Computed values

Mg5STe4 (Imm2) | PET-OMAD-S (machine-learned potential) | bulk modulus K 38 GPa
titanium nickel germanide TiNi2Ge (P6_3/mmc, No. 194) | DFT-PBEsol | C33 315.8 GPa | C44 75.03 GPa | ν (Hill average) 0.299 | polycrystalline P-wave velocity 6.280 km s⁻¹ | polycrystalline transverse sound velocity 3.364 km s⁻¹ | elastic Debye temperature θD 478.7 K
Mg4CuAl (I422) | PET-OMat-S (machine-learned potential) | maximum zone-centre vibrational frequency of the computational cell 314.1 cm^-1
magnesium zinc mercury oxide Mg2Zn3HgO6 (C2, No. 5) | DFT-HSE06 | volume per atom 10 Å³ per atom
Ga5N4As (I-4m2, No. 119), at the lattice parameters of Al5N4As | DFT-r2SCAN (remark: without LO-TO splitting) | ω_max(Γ) 694 cm^-1
β-beryllium oxide, -0.5% uniaxial deformation along [001] | r²SCAN0 | calculated energy band gap 10.4 eV [experiment: unstrained BeO (wurtzite, P63mc): band gap = 10.6 eV]
IrCu2Ga intermetallic (P4/mmm, No. 123) | r²SCAN-L | volume per atom 13 Å³ per atom
lanthanum oxide (R-3, No. 148) | DFT-PBEsol | calculated energy band gap 3.5 eV [experiment: La2O3 (P-3m1): band gap = 6.0 eV (approximate)]
GeSi7 (Cm, No. 8), biaxially strained by -0.8% in the (001) plane | GW (G0W0 from r²SCAN) | calculated energy band gap 1.1 eV
Zr8Co2NiPt intermetallic (P422, No. 89) | MS-PBEl | volume per atom 19 Å³ per atom
titanium cobalt germanide TiCoGe (P-62m, No. 189), under biaxial strain of +3.6% in the (0001) plane, other dimensions fixed | DFT-PBEsol | net magnetization 0.2 μ_B/atom
MgCd3S2Se2 (Fmm2, No. 42) | PET-OMat-S (machine-learned potential) | heat of formation -0.8 eV/atom
MgCd3Te4 (Amm2) | DFT (LDA) | heat of formation -0.5 eV/atom
mercury indium aluminum telluride HgInAlTe4 (I-4, No. 82) | WC (remark: doubtful: it includes the strain energy of another functional's geometry) | heat of formation -0.3 eV/atom
Zn3SSe2 (I-4m2, No. 119), biaxially strained by +0.8% in the (001) plane | evGW0@r²SCAN | calculated minimum direct energy gap 2.991 eV
CsRbPdCuCl6 (I-4m2, No. 119) | DFT-HSE06 | calculated energy band gap 0.0 eV
SnGe7C2 (I-4m2, No. 119), biaxially strained by +2% in the (100) plane | GFN1-xTB (tight binding) | density of states within about 0.2 eV of the Fermi energy 0.202 states/eV per atom | strain energy 3.672 meV per atom | mean in-plane stress σ∥ (positive = tensile) 1.962 GPa
zirconium disulfide (Pbca, No. 61) | DFT-r2SCAN | calculated energy band gap 1.3 eV [experiment: ZrS2 (P-3m1): band gap = 1.68 eV (n-type)]
Ni2AgCuIn2 intermetallic (P3m1, No. 156) | DFT-r2SCAN (remark: without LO-TO splitting) | ω_max(Γ) 207 cm^-1
potassium gallium tin sulfide KGaSnS4 (I-4, No. 82) | DFT-PBEsol | static relative permittivity 8
wurtzite AlN (P63mc) | DFT-HSE06 | calculated energy band gap 5.6 eV [experiment: band gap = 6.2 eV (2H, direct)]
indium aluminum nitride In2Al3N5 (I-4m2, No. 119) | TM | volume per atom 12 Å³ per atom
titanium silver antimonide TiAg2Sb (P4/mmm, No. 123) | PET-OMAD-S (machine-learned potential) | volume per atom 18 Å³ per atom
ZrNbRu2 intermetallic (Fm-3m, No. 225) | MACE-MPA-0 (machine-learned potential) | volume per atom 17 Å³ per atom